Calculated properties

C2HfSi [P63mc, #186], -0.8% (0001) biaxial strain; mBJ; CBM effective mass: 0.63 m_e
BiO3Sc [P3m1, #156]; LAK; CBM effective mass: 0.42 m_e
InGa7Se8 [P3m1], +2.4% shear strain between [1-100] and [0001]; r²SCAN+D3(BJ); CBM effective mass: 0.14 m_e
CaO3Ti [Amm2, #38]; WC; CBM effective mass: 0.78 m_e
Hg4PbS5 [Imm2, #44], -2% (100) biaxial strain; DFT-LDA; CBM effective mass: 0.36 m_e
HfO5W [C2, #5]; AM05; CBM effective mass: 2.09 m_e
GeO6Si2 [C222, #21]; DFT (PBE); CBM effective mass: 0.54 m_e
GaInO5Zn2 [P63/mmc, #194], +4.5% (0001) biaxial strain; DFT (PBE); CBM effective mass: 0.17 m_e [lab value: unstrained GaInO5Zn2 (P63/mmc): electron mass = 0.2 m_e (Seebeck coefficient against carrier density)]
GeSiO4 [C2], +1.6% biaxial strain in the (001) plane; DFT (PBEsol); CBM effective mass: 0.58 m_e
CdMg2O6Zn3 [P3m1, #156], +1.2% (11-20) biaxial strain; DFT (PBEsol); CBM effective mass: 0.23 m_e
defect chalcopyrite Ga2HgS4; SCAN; CBM effective mass: 0.21 m_e
baddeleyite-type HfO2, (001) biaxial strain, ε_∥ = +1.5%, ε_⊥ = 0; DFT (PBE); CBM effective mass: 1.36 m_e
F6Na2Ni [Fm-3m, #225]; DFT (PBE); CBM effective mass: 1.85 m_e
orthorhombic MgN2Si [Pna21, #33], +1.6% (001) biaxial strain; DFT (PBE); CBM effective mass: 0.34 m_e
AlGaO3 [Cm, #8], at 3 GPa; PBEsol+D3(BJ); CBM effective mass: 0.32 m_e
In3Ga3S2Se4 [Cm], -3% uniaxial strain along [100], other dimensions held; rev-vdW-DF2; CBM effective mass: 0.08 m_e
AlAs3Ga2 [P3m1, #156], -2.25% (0001) biaxial strain; rSCAN (remark: doubtful); CBM effective mass: 0.25 m_e
BiGaSe2Te [Cm, #8]; rev-vdW-DF2 (remark: doubtful: the gap is so narrow that the bands may be inverted); CBM effective mass: 0.30 m_e
paraelectric hexagonal GaO3Y; rSCAN; CBM effective mass: 0.36 m_e
ordered Ba0.5Sr0.5Ti0.5Zr0.5O3 [F-43m, #216]; DFT (PBE); CBM effective mass: 0.60 m_e
GeSi2 [P-3m1, #164], -1% (0001) biaxial strain; GFN1-xTB (tight binding); CBM effective mass: 0.33 m_e
Nb2O5 [P21/m, #11], under uniaxial strain of +2.4% in the [100] direction, other dimensions fixed; optB88-vdW (remark: doubtful); CBM effective mass: 1.00 m_e [lab value: unstrained Nb2O5 (phase not stated): electron mass = 3 m_e (density-of-states)]
CaCl2 [R-3m], on the lattice of CdCl2; r²SCAN+D3(BJ)-ATM; CBM effective mass: 0.78 m_e
AuO2Sc [P63/mmc, #194], +1.5% (0001) biaxial strain; revPBE; CBM effective mass: 0.62 m_e